Simulation summary

dicobalt phosphide [Fm-3m, #225] / DFT-LDA / cell volume per atom 10.8 Å³ per atom; vs expt.: Co2P (Pnma): volume = 10.92 Å³/atom (diffraction)
SnCo4Sc5 [P4/mmm, #123] / HSE (remark: doubtful: it relaxed to a cell whose proportions differ from the given one's by over 8%) / cell volume per atom 17.7 Å³ per atom
Y3Ta2N5O2 [I4/mmm] / GGA-PBEsol / cell volume per atom 13.1 Å³ per atom
CoPt5 [C2/m] / EAM (force field) / cell volume per atom 14.3 Å³ per atom
AlCo2Fe2 [R-3m, #166] / r²SCAN / longitudinal sound speed in the polycrystalline material 6.577 km/s / S-wave velocity of the polycrystalline material 3.826 km/s / Debye temperature from elastic constants 557.9 K
KSbI4 [C2/m], -0.75% biaxial strain in the (100) plane / DD-RSH-CAM / calculated smallest direct gap 2.821 eV
Pt6CrTa [P-6m2, #187] / r²SCAN / DOS spin polarization near EF 42.20 % / Voigt–Reuss–Hill shear modulus 87.12 GPa / Hill-averaged Young's modulus 235.0 GPa / C11 403.9 GPa / C12 193.7 GPa / C13 185.0 GPa
SeOH2 [Pca21, #29], P = 6 GPa / rev-vdW-DF2 / effective mass of electrons 0.32 mₑ